| crystal | symmetry | system | theory | remark | result | observed |
|---|---|---|---|---|---|---|
| TiNb2Cu | P4mm | Mo substituting for Ti, 1 in 8 | PET-OMat-S (machine-learned potential) | - | substitution energy E<sub>sub</sub> 0.27 eV | - |
| NbRu<sub>5</sub>Si<sub>4</sub> | P4/mmm | (110) surface plane, 8.2 Å slab | DFT-HSE06 | - | density of states N(E) averaged over approximately E<sub>F</sub> ± 0.2 eV 0.313 states/eV per atom | - |
| ZrTiN | C2/m | (010) surface, 9.5 Å film | HSEsol | - | calculated band gap 0.00 eV | - |
| TaMo4N5 | Amm2 | neutral N vacancy (site 2 of 5), 50-atom cell, from the pure elements | DFT-HSE06 | doubtful: it includes the strain energy of another functional's geometry | defect formation enthalpy ΔH<sub>f</sub> -0.39 eV | - |
| Ga<sub>5</sub>AlN<sub>4</sub>P<sub>2</sub> | R3 | neutral N<sub>i</sub>, periodic cell with 24 atoms | WC | - | net spin magnetic moment per cell 1 μ_B; maximum site-projected spin moment 0.487 μ_B | - |
| CdZn<sub>6</sub>Te<sub>7</sub> | R3m | neutral V<sub>Zn</sub> (site 1 of 6), 42-atom simulation cell, with respect to the elemental phases | DFT-HSE06 | doubtful: it includes the strain energy of another functional's geometry | defect formation enthalpy ΔH<sub>f</sub> 3.00 eV | - |
| double perovskite strontium aluminum niobate | - | Rh<sub>Al</sub>, substituted fraction x = 1/4 | DFT-r2SCAN | - | substitution energy E<sub>sub</sub> 6.23 eV | - |
| MoAlSb | I4mm | - | DFT-PBEsol | - | incompressibility 157 GPa | - |
| 1T-tantalum disulfide | P-3m1 | Sn<sub>Ta</sub>, substituted fraction x = 1/18 | HSE06+D3(BJ) | - | substitution energy E<sub>sub</sub> 2.58 eV | - |
| In2Ga2P3As | P3m1 | - | DD-RSH-CAM | - | calculated max. energy gap near E<sub>F</sub> 0.977 eV; calculated HOMO-LUMO gap 0.977 eV | - |
| TiIn<sub>7</sub>As<sub>5</sub>Sb<sub>3</sub> | Cm | middle pair | r2SCAN+D3(BJ) | doubtful: it includes the strain energy of another functional's geometry | pairwise interaction energy ΔE<sub>int</sub> (positive = repulsive) 0.236 eV | - |
| HfMoN2 | P312 | V substituting for Mo (site 3 of 3), 1 in 9 | r2SCAN+SOC | doubtful: it includes the strain energy of another functional's geometry | substitution energy E<sub>sub</sub> -0.87 eV | - |
| WMo<sub>2</sub>Co<sub>2</sub> | I4mm | (110) surface plane, 8.8 Å slab | mBEEF | - | magnetic moment 0.36 μB per atom | - |
| Cd<sub>3</sub>HgS<sub>2</sub>Te<sub>2</sub> | P3m1 | (11-20) surface plane, 6.5 Å slab | DFT-HSE06 | - | calculated minimum direct band gap 2.324 eV | - |
| In5P2AsSb2 | Imm2 | - | PET-OMat-S (machine-learned potential) | - | volume per atom 30.8 Å³/atom | - |
| InBN<sub>2</sub> | I-42d | (110) surface plane, 9.5 Å slab | HSEsol | - | EA 3.68 eV | - |
| AuCuIn<sub>2</sub>Te<sub>4</sub> | I-42m | Hg<sub>Au</sub>, substituted fraction x = 1/5 | DFT-HSE06 | doubtful: it includes the strain energy of another functional's geometry | substitution energy E<sub>sub</sub> 0.35 eV | - |
| B<sub>2</sub>NP | Pmc2<sub>1</sub> | (110) surface plane, 10.0 Å slab | DFT-r2SCAN | - | calculated band gap 1.30 eV | - |
| ferroelectric lithium tantalate | - | Ca<sub>Li</sub>, substituted fraction x = 1/8 | DFT-HSE06 | doubtful: the k-mesh, or the interpolation on it, may be too coarse | calculated max. energy gap near E<sub>F</sub> 4.613 eV; net spin magnetic moment per cell 1 μ_B; maximum site-projected spin moment 0.183 μ_B | undoped LiTaO3 (R3c): band gap 4.7 eV |
| Si<sub>7</sub>CGe<sub>6</sub> | R3 | Al<sub>Si</sub> (site 2 of 3), substituted fraction x = 1/14 | DFT-r2SCAN | - | substitution energy E<sub>sub</sub> 0.13 eV | - |
| AgIn<sub>2</sub>Ga<sub>9</sub> | P4/mmm | neutral V<sub>Ga</sub> (site 2 of 4), periodic cell with 24 atoms | DFT (LDA) | - | density of states N(E) averaged over approximately E<sub>F</sub> ± 0.4 eV 0.404 states/eV per atom | - |
| Magnéli phase Ti<sub>6</sub>O<sub>11</sub> | - | S<sub>O</sub> (site 3 of 11), substituted fraction x = 1/22 | DFT-r2SCAN | - | density of states N(E) averaged over approximately E<sub>F</sub> ± 0.4 eV 0.326 states/eV per atom; degree of spin polarisation around E<sub>F</sub> 55.10 %; net spin magnetic moment per cell 4 μ_B; maximum site-projected spin moment 0.466 μ_B | - |
| CoNiCu | P4/nmm | - | DFT (LDA) | - | magnetic moment 0.67 μB per atom | - |
| SrRuAlO6 | P312 | neutral Sr interstitial, 27-atom cell | DFT-r2SCAN | - | net spin magnetic moment per cell 5 μ_B; maximum site-projected spin moment 1.010 μ_B | - |
| BaMgPt<sub>2</sub>Zn | I-4m2 | neutral V<sub>Mg</sub>, periodic cell with 25 atoms | HSEsol | - | density of states N(E) averaged over approximately E<sub>F</sub> ± 0.4 eV 0.265 states/eV per atom | - |
| FrLi<sub>2</sub>P | Pmmn | - | DFT-HSE06 | - | formation enthalpy -0.55 eV per atom | - |
| Y<sub>4</sub>AgIn | P4/mmm | Pt<sub>Ag</sub>, substituted fraction x = 1/4 | DFT-HSE06 | - | density of states N(E) averaged over approximately E<sub>F</sub> ± 0.4 eV 0.946 states/eV per atom | - |
| La<sub>4</sub>Y<sub>4</sub>Sc | I4/mmm | - | DFT-r2SCAN | - | density of states N(E) averaged over approximately E<sub>F</sub> ± 0.2 eV 1.653 states/eV per atom | - |
| RhTeS<sub>2</sub> | R-3m | (11-20) surface plane, 3.5 Å slab | DFT-HSE06 | - | calculated band gap 0.00 eV | - |
| TiRu | - | (110) film, around 9 angstroms thick, outermost titanium swapped out for iron | r2SCAN+rVV10 | - | magnetic moment 0.97 μB per atom | - |
| titanium monoxide (TiO) | P-62m | Nb<sub>Ti</sub> (3-fold site), substituted fraction x = 1/18 | r2SCAN+SOC | doubtful: it includes the strain energy of another functional's geometry | substitution energy E<sub>sub</sub> 1.74 eV | - |
| roterbärite (CuPdBiSe<sub>3</sub>) | - | - | DFT-PBEsol | - | volume per atom 21.9 Å³/atom | volume 22.66 Å³/atom (diffraction) |